Computed values

BiNa2CsF6 in R3 was studied in HISS+SOC, where its volume equals 17.6 Å³ per atom.
Within DFT (r2SCAN), Zr4C5 in I4/m is found to have a volume of 14.5 Å³ per atom.
orthorhombic B19 NiTi was studied in r2SCAN+rVV10, where its volume equals 13.2 Å³ per atom. Experiment gives NiTi (P21/m) a volume of 13.73 Å³/atom (diffraction).
Sr2SnO4 in P21/m (at 4 GPa) was studied in DFT (r2SCAN), where its volume equals 16.6 Å³ per atom.